DFT results

Task: estimate the HSE06@PBE result for chalcopyrite silver aluminium selenide(110) (space group I-42d, #122) (4.2 Å film).
Answer: electron affinity 3.30 eV

Q: What does GGA-PBEsol give for MgAgAs-type LuNiSb(110) (4.4 Å film)?
A: The calculated smallest direct gap is 0.190 eV.

Q: What does GGA-PBEsol give for Mg₂CdZn₃O₆ (space group Pmmm, #47)?
A: The density is 6.106 g/cm³, the mean distance to the nearest neighbour is 2.117 Å, the lattice constant a is 3.055 Å, the lattice constant b is 4.382 Å, the lattice constant c is 9.205 Å and the mean distance from Mg to its 6 nearest neighbours is 2.177 Å.

Task: estimate the GGA-PBE result for a nanosheet of 1T-hafnium diselenide (space group P-3m1, #164) (1 layer).
Answer: electron affinity 4.93 eV

Task: estimate the GGA-PBEsol result for Co₂NiSi₆(100) (space group I4/mmm, #139) (5.6 Å film).
Answer: surface energy 1.90 J/m2

Q: What does PET-MAD-S 1.6 (machine-learned potential) give for MnNi₂Ge₂(001) (space group Cmcm, #63) (4.8 Å film) (remark: doubtful)?
A: The surface energy is 0.86 J/m2.

Task: estimate the r²SCAN result for a nanosheet of ordered Hf₀.₄Zr₀.₆S₂ (space group C2/m, #12) (1 layer) (remark: doubtful: differences from other cells or methods may come from unequal k-meshes, smearings or other settings).
Answer: hole mass (harmonic mean over directions) 0.275 m_e

Q: What does r²SCAN give for lonsdaleite germanium(10-11) (10.7 Å film, hydrogen-capped)?
A: The electron affinity is 3.62 eV.

Q: What does r²SCAN give for ordered Zn₀.₂₅Cd₀.₂₅Hg₀.₅S₀.₇₅Se₀.₂₅ (space group Pmm2, #25)?
A: The transverse speed of sound in a polycrystal is 1.691 km/s and the elastic Debye temperature is 194.2 K.

Task: estimate the GGA-PBEsol result for Al₃P₂As (space group P3m1, #156).
Answer: mean electron mass 0.32 m_e

Task: estimate the DFT-LDA result for Co₂B (dicobalt boride) (space group I4/mcm, #140).
Answer: density of states within about 0.2 eV of the Fermi level 1.125 states/eV per atom, spin polarisation near the Fermi level -48.50 % and largest spin moment on one atom 0.796 μB
In the lab, it shows an ordered moment of 0.8 μB (tetragonal CuAl2-type, for Co).

Q: What does LAK give for CaMgC₄ (space group Cm, #8) (remark: doubtful: it includes the strain energy of another functional's geometry)?
A: The energy of formation is 0.04 eV/atom.

Task: estimate the DFT-LDA result for MgCdZn2S4 (space group Amm2).
Answer: calculated widest gap near the Fermi level 1.972 eV and calculated gap between filled and empty levels 1.972 eV

Task: estimate the PBE+D3(BJ) result for a neutral Ta monovacancy in Ta₂PdS₆ (space group C2/m, #12) (27-atom cell).
Answer: mean outward shift of the defect site's first shell of neighbours -0.138 Å and largest shift of a host atom 1.464 Å

Task: estimate the DFT-LDA result for Co₂AlPb₂(10-10) (space group P-3m1, #164) (3.5 Å film).
Answer: mean distance to the nearest neighbour 2.430 Å, distance between the film's outermost nuclei 3.010 Å and shortest distance between two atoms 2.328 Å

Q: What does LDA (VWN) give for FeCu(110) (space group P4/mmm, #123) (8.7 Å film)?
A: The density of states within about 0.2 eV of the Fermi level is 1.015 states/eV per atom, the spin polarisation near the Fermi level is -58.78 % and the largest spin moment on one atom is 2.787 μB.